DFT results

Within r2SCAN+SOC, Rh₅Al₃ (Cmmm) (biaxial ε∥ = +1%, (010) plane) is found to have a calculated band gap of 0.00 eV. α-cristobalite SiO2 (P41212) (+2.25% shear strain between [001] and [100]) was studied in PET-OMat-S+D3(BJ) (machine-learned potential), where its strain energy equals 1.492 meV/atom and its τ_shear equals 1.533 GPa. Within DFT-PBEsol, Cs2NaLi2Br5 (P1) (+3% uniaxial strain along [100], other dimensions held) is found to have an average nearest-neighbor distance ⟨dNN⟩ of 2.807 Å, a minimum first-shell coordination distance d_min of Cs of 3.481 Å and a longest Cs bond length in the first coordination shell of 3.812 Å. Experiment gives Sn0.4Ge0.6Se (Pnma) a band gap of 1.05 eV (nanostructure, diffuse reflectance). ordered Sn₀.₄Ge₀.₆Se (Immm) (biaxial ε∥ = +1.5%, (001) plane) was studied in DFT-HSE06, where its calculated band gap equals 0.00 eV. Within DFT-r2SCAN, Sr₃Mg₂P₄ (C2/m) (biaxial ε∥ = -1%, (100) plane) is found to have a cell parameter a of 16.06 Å, a cell parameter along the b axis of 4.293 Å, a lattice parameter c of 6.779 Å, a mass per unit volume of 3.327 g cm⁻³, an average nearest-neighbor distance ⟨dNN⟩ of 2.654 Å and a minimum first-shell coordination distance d_min of Sr of 3.058 Å. MnFe₃Co₃ (Fmm2) was studied in DFT-HSE06 (remark: doubtful: it includes the strain energy of another functional's geometry), where its E_form equals -0.13 eV/atom. CrMoO₆ (P4/mmm) (under an applied pressure of 2.5 GPa) was studied in MACE-MPA-0 (machine-learned potential), where its V/N equals 13.4 Å3/atom. ordered Mg₀.₄Zn₀.₆Se₀.₈Te₀.₂ (Imm2) was studied in DFT-PBEsol, where its E_form equals -0.80 eV/atom.